r2SCAN gives CGeSi₆ (space group R3, rhombohedral) ((0001)-plane biaxial strain: -2%) a lattice constant a of 8.739 Å, a lattice constant c of 5.692 Å, a density of 3.350 g/cm³, a mean distance to the nearest neighbour of 2.112 Å, a shortest distance from C to its first shell of neighbours of 1.984 Å and a longest distance from C to its first shell of neighbours of 2.087 Å. r2SCAN gives Si₇Sn₃ (space group I-4m2, tetragonal) (uniaxial strain ε = -0.75% along [001]) a lattice constant a of 4.066 Å, a lattice constant c of 28.93 Å, a density of 3.839 g/cm³, a mean distance to the nearest neighbour of 2.467 Å, a shortest distance from Si to its first shell of neighbours of 2.401 Å and a longest distance from Si to its first shell of neighbours of 2.557 Å. PBE gives SrCaCu2Sb2 (space group P-3m1) (+2% uniaxial strain along [0001]) a lattice constant a of 4.498 Å, a lattice constant c of 8.729 Å, a density of 5.411 g/cm³, a mean distance to the nearest neighbour of 2.856 Å, a shortest distance from Ca to its first shell of neighbours of 3.290 Å and a longest distance from Ca to its first shell of neighbours of 3.331 Å. PBEsol gives GeSi₂Sn (space group P-6m2, hexagonal) ((0001)-plane biaxial strain: +2.4%) a lattice constant a of 4.150 Å, a lattice constant c of 13.32 Å, a density of 4.137 g/cm³, a mean distance to the nearest neighbour of 2.478 Å, a shortest distance from Si to its first shell of neighbours of 2.384 Å and a longest distance from Si to its first shell of neighbours of 2.595 Å. PBE+D3(BJ) gives TeSe (space group P3221) (-0.8% biaxial strain in the (0001) plane) a lattice constant a of 4.134 Å, a lattice constant c of 11.19 Å, a density of 6.213 g/cm³, a mean distance to the nearest neighbour of 2.682 Å, a shortest distance from Te to its first shell of neighbours of 2.682 Å and a longest distance from Te to its first shell of neighbours of 2.682 Å. PBEsol gives In₄PSb₃ (space group Pmm2, orthorhombic) (uniaxial strain ε = +2.4% along [001]) a lattice constant a of 4.465 Å, a lattice constant b of 8.952 Å, a lattice constant c of 6.480 Å, a density of 5.485 g/cm³, a mean distance to the nearest neighbour of 2.697 Å and a shortest distance from Sb to its first shell of neighbours of 2.798 Å. PBE predicts that L21 MnRh₂Sn has a lattice constant a of 6.292 Å, a density of 10.12 g/cm³ and a mean distance to the nearest neighbour of 2.724 Å. Measurements on it find a = 6.242 Å (L2_1 Heusler, 293 K). r2SCAN gives AlNb₂O₈Sc (space group C222, orthorhombic) a lattice constant a of 5.469 Å, a lattice constant b of 9.846 Å, a lattice constant c of 5.481 Å, a density of 4.340 g/cm³, a mean distance to the nearest neighbour of 1.947 Å and a shortest distance from Sc to its first shell of neighbours of 2.091 Å. PBE+D3(BJ) gives SnSSe (space group P-3m1) (-0.8% biaxial strain in the (0001) plane) a lattice constant a of 3.725 Å, a lattice constant c of 11.90 Å, a density of 5.333 g/cm³, a mean distance to the nearest neighbour of 2.633 Å, a shortest distance from Se to its first shell of neighbours of 2.696 Å and a longest distance from Se to its first shell of neighbours of 2.696 Å. Experimentally, unstrained SnSSe (hexagonal, P-3m1) has a = 3.708 Å (single crystal, first of two samples). PBE predicts that Se₃TeZn₄ (space group P-43m, cubic) has a lattice constant a of 5.851 Å, a density of 5.189 g/cm³, a mean distance to the nearest neighbour of 2.520 Å, a shortest distance from Te to its first shell of neighbours of 2.620 Å and a longest distance from Te to its first shell of neighbours of 2.620 Å. PBEsol predicts that dicopper tin trisulfide (space group Cc, monoclinic) ((001)-plane biaxial strain: +1%) has a lattice constant a of 6.671 Å, a lattice constant b of 11.55 Å, a lattice constant c of 6.593 Å, a density of 4.760 g/cm³, a mean distance to the nearest neighbour of 2.309 Å and a shortest distance from Cu to its first shell of neighbours of 2.280 Å. Experimentally, Cu2SnS3 (Cc) has a = 6.653, b = 11.537, c = 6.665 Å (single crystal, single-crystal X-ray diffraction, on the paper's own axes). Experimentally, unstrained Cu2SnS3 (monoclinic, Cc) has a density of 4.708 g/cm³ (X-ray density). PBE predicts that Ba₂CuO₂Te (space group P4/mmm, tetragonal) (uniaxial strain ε = -0.5% along [001]) has a lattice constant a of 4.152 Å, a lattice constant c of 7.951 Å, a density of 6.031 g/cm³, a mean distance to the nearest neighbour of 2.563 Å, a shortest distance from Ba to its first shell of neighbours of 2.751 Å and a longest distance from Ba to its first shell of neighbours of 2.751 Å. PBEsol predicts that SiO2 (space group P6222) has a lattice constant a of 5.107 Å, a lattice constant c of 5.588 Å, a density of 2.372 g/cm³ and a mean distance to the nearest neighbour of 1.625 Å. As measured, it has a = 5.01, c = 5.446 Å (β-quartz) and a density of 2.533 g/cm³ (β-quartz). PBEsol predicts that CrMo₃N₄ (space group P-6m2, hexagonal) ((0001)-plane biaxial strain: -1.6%) has a lattice constant a of 2.744 Å, a lattice constant c of 11.17 Å, a density of 9.022 g/cm³, a mean distance to the nearest neighbour of 2.083 Å, a shortest distance from N to its first shell of neighbours of 2.017 Å and a longest distance from N to its first shell of neighbours of 2.180 Å. PBEsol predicts that Co₃Ta (space group R-3m, rhombohedral) ((0001)-plane biaxial strain: +2.4%) has a lattice constant a of 5.212 Å, a lattice constant c of 18.22 Å, a density of 12.48 g/cm³, a mean distance to the nearest neighbour of 2.476 Å, a shortest distance from Ta to its first shell of neighbours of 2.538 Å and a longest distance from Ta to its first shell of neighbours of 2.609 Å. When unstrained Co3Ta (α, Cu3Au type, Pm-3m) is measured, the density is 12.25 g/cm³ (X-ray density, metastable phase, X-ray diffraction). When unstrained Co3Ta (R-3m) is measured, a = 5.186, c = 18.87 Å (diffraction). PBEsol predicts that CrCS (space group Pmn21) (+1.6% biaxial strain in the (001) plane) has a lattice constant a of 2.936 Å, a lattice constant b of 5.307 Å, a lattice constant c of 4.236 Å, a density of 4.835 g/cm³, a mean distance to the nearest neighbour of 1.803 Å and a shortest distance from S to its first shell of neighbours of 1.720 Å. rev-vdW-DF2 gives Pb₄SSe₃ (space group Pmm2, orthorhombic) a lattice constant a of 4.244 Å, a lattice constant b of 4.432 Å, a lattice constant c of 11.96 Å, a density of 8.107 g/cm³ and a mean distance to the nearest neighbour of 2.814 Å. PBE predicts that SSeZn₂ (space group P3m1, trigonal) has a lattice constant a of 3.945 Å, a lattice constant c of 19.38 Å, a density of 4.611 g/cm³, a mean distance to the nearest neighbour of 2.392 Å, a shortest distance from Zn to its first shell of neighbours of 2.352 Å and a longest distance from Zn to its first shell of neighbours of 2.483 Å. PBE predicts that GeN₈Si₅ (space group Pm, monoclinic) (uniaxial strain ε = -2.25% along [001]) has a lattice constant a of 7.730 Å, a lattice constant b of 2.964 Å, a lattice constant c of 7.567 Å, a density of 3.559 g/cm³, a mean distance to the nearest neighbour of 1.742 Å and a shortest distance from Ge to its first shell of neighbours of 1.804 Å. LDA gives FeLa₃O₉Ti₂ (space group P4/mmm, tetragonal) (P = 16 GPa) a lattice constant a of 3.775 Å, a lattice constant c of 11.14 Å, a density of 7.447 g/cm³ and a mean distance to the nearest neighbour of 2.004 Å. PBEsol predicts that CdMnSe₂ (space group R-3m, rhombohedral) ((0001)-plane biaxial strain: +1.2%) has a lattice constant a of 3.909 Å, a lattice constant c of 18.95 Å, a density of 6.464 g/cm³, a mean distance to the nearest neighbour of 2.721 Å, a shortest distance from Cd to its first shell of neighbours of 2.825 Å and a longest distance from Cd to its first shell of neighbours of 2.825 Å. PBE+U gives F₇HfMnRb (space group Cmcm, orthorhombic) a lattice constant a of 6.722 Å, a lattice constant b of 11.14 Å and a lattice constant c of 8.365 Å. PBE gives Si₂TiZr (space group P2₁/m, monoclinic) ((100)-plane biaxial strain: -0.5%) a lattice constant a of 5.196 Å, a lattice constant b of 3.705 Å, a lattice constant c of 6.777 Å, a density of 4.971 g/cm³, a mean distance to the nearest neighbour of 2.545 Å and a shortest distance from Ti to its first shell of neighbours of 2.603 Å. r2SCAN gives GeNb₂Si₇Ti₆ (space group Pmmm, orthorhombic) (P = 6 GPa) a lattice constant a of 3.569 Å, a lattice constant b of 4.262 Å, a lattice constant c of 15.11 Å, a density of 5.364 g/cm³, a mean distance to the nearest neighbour of 2.585 Å and a shortest distance from Si to its first shell of neighbours of 2.545 Å.